compound & symmetry & case & measured & functional & remark & magnetic moment per atom [μ_B/atom] \\
\hline
MnCoNiSi & F$\bar{4}$3m, cubic & - & - & PBE & - & 1.16 \\
HfTi$_2$VSe$_8$ & P2/m, monoclinic & - & - & r2SCAN+rVV10 & - & 0.09 \\
RhCo4 & R-3m & - & - & PBE & - & 1.44 \\
cubic perovskite LaMnO$_3$ & - & under an applied pressure of 12 GPa & - & LDA & - & 0.61 \\
FeCo$_4$ & C2/m, monoclinic & under uniaxial strain of +3% in the [100] direction, other dimensions fixed & unstrained Fe0.2Co0.8 (alloy): saturation moment per atom = 1.95 μB & PBEsol & - & 1.81 \\
MnRhCd$_2$ & Fm$\bar{3}$m, cubic & - & - & LDA & - & 0.89 \\
FeCuSi2 & Pmn21 & - & - & PBE & - & 0.24 \\
MnNiP$_2$S$_6$ & - & 2D sheet, uniaxial ε = +1% along the shortest lattice translation & - & PBE & - & 0.70 \\
Fe5B2Si & I4/mcm & - & net moment = 1.13 μB/atom (at 5 K, from the magnetisation in 5 T, on a polycrystal) & PBEsol & - & 1.09 \\
NiCr2Se4 & Fd-3m & -1.5% uniaxial strain along [001] & - & PBE & doubtful & 0.63 \\
ordered Ru$_2$Ge$_{0.5}$Si$_{0.5}$ & P$\bar{6}$m2, hexagonal & under an applied pressure of 6 GPa & - & PBEsol & doubtful & 0.00 \\
IrCoAl$_2$ & P4/mmm, tetragonal & under uniaxial strain of +2% in the [110] direction, other dimensions fixed & - & rSCAN & - & 0.09 \\
Ru$_2$Co$_2$Ni & R3m, rhombohedral & in the Fe$_2$Co$_2$Ni lattice & - & LDA (VWN) & - & 0.57 \\
Sc$_2$V$_2$GeSi & P4mm, tetragonal & uniaxial strain ε = +1% along [100] & - & PBE & - & 0.14 \\
HfWTi$_2$O$_8$ & Cmm2, orthorhombic & - & - & PBEsol & - & 0.14 \\
MnZn$_4$ & Im$\bar{3}$m, cubic & - & - & PBEsol & not the ground state & 0.00 \\
Fe5Pt3Ni4 & Pm & -1.2% biaxial strain in the (001) plane & - & PBEsol & - & 1.40 \\
SrPbRu$_2$O$_6$ & Pmma, orthorhombic & Pmma ordering, 67% unlike pairs & - & LDA & - & 0.24 \\
VCl$_2$I$_2$ & Cmmm, orthorhombic & - & - & LDA & - & 0.20 \\
CdV2P2O10 & Fdd2 & - & - & PBE+U & - & 0.13 \\
ScCuFe$_2$S$_4$ & P4/mmm, tetragonal & in the ScCuMn$_2$S$_4$ lattice & - & PBE & - & 0.52 \\
D03 Fe$_3$Ga & Fm$\bar{3}$m, cubic & - & - & PBE & - & 1.54 \\
BiCr$_3$F$_{12}$ & Im$\bar{3}$m, cubic & - & - & PBE+U & - & 0.19 \\
MoZrTaTe$_6$ & - & 2D sheet & - & PBEsol & - & 0.00 \\